First-principles data

At the PBEsol+DMFT level, Co5Al4Ge [P4/mmm] (+0.5% uniaxial strain along [001]) shows a computed band gap of 0.00 eV.
At the HSE06 level, AgCuF6 [P312] shows a computed band gap of 2.25 eV.
At the HSE12s level, platinum silicide [P4/nmm] shows a computed band gap of 0.00 eV. In the lab, PtSi (phase not stated) shows a band gap of 0 eV (metallic, no gap).
According to HSE06, CsK2Br3 [Immm] (at 4 GPa) has a computed band gap of 5.97 eV.
At the HSE06+D3 level, 3R-gallium(II) selenide shows a computed band gap of 1.91 eV. Measurements on it find a band gap of 2.0 eV.
According to WC, V3Nb [P4/mmm] has a computed band gap of 0.00 eV.
According to TPSS, Sn2CSi5 [P-42m] has a computed band gap of 0.00 eV.
At the r²SCAN+SOC level, ordered In0.625Al0.375Sb [Cm] shows a computed band gap of 0.49 eV.
According to HISS, HfSnSe2Te2 [P-3m1] has a computed band gap of 0.00 eV.
At the PBEsol+DMFT level, Pb2CuAuO4 [P4/mmm] (at the lattice parameters of Ba2CuAuO4) shows a computed band gap of 0.00 eV.
At the HSE06 level, silver aluminium sulfide [Pna21] shows a computed band gap of 3.31 eV. Experiment gives AgAlS2 (I-42d) a band gap of 3.13 eV (single crystal, room-temperature gap).
At the mBEEF level, Ag3BiTe4 [I4/mmm] (on the lattice of In3BiTe4) shows a computed band gap of 0.00 eV.
At the optB88-vdW level, Ti2Zn3Ga [Pmm2] shows a computed band gap of 0.00 eV.
According to GW (G0W0@r²SCAN), Pb4S3Te [C2/m] has a computed band gap of 0.97 eV.
At the DD-RSH-CAM level, platinum(IV) oxide [R-3m] shows a computed band gap of 3.89 eV. Experiment gives PtO2 (P-3m1) a band gap of 1.3 eV (film, optical).
At the r²SCAN+SOC level, Ta3W3N4 [P4mm] shows a computed band gap of 0.00 eV.
According to HISS, CaMgRh2C2 [Fmmm] (on the lattice of CaMgRh2N2) has a computed band gap of 0.00 eV.
According to r2SCAN, SnPbAuCl7 [P1] has a computed band gap of 1.39 eV.
According to r2SCAN, RbNaAg2Se2Te4 [C2] (remark: doubtful: the gap is so narrow that the bands may be crossed or inverted) has a computed band gap of 0.13 eV.
At the PBEsol level, LuScAu2O6 [P2/m] shows a computed band gap of 0.17 eV.
According to LDA, rhombohedral lanthanum gallate has a computed band gap of 3.98 eV. As measured, LaGaO3 (orthorhombic perovskite, Pnma) has a band gap of 4.4 eV.
At the HSE06 level, MgCu2SiTe4 [I-42m] shows a computed band gap of 1.63 eV.
At the AM05 level, MnTe5 [P2/m] shows a computed band gap of 0.00 eV.
According to r2SCAN, Y2AuZn [P4/mmm] has a computed band gap of 0.00 eV.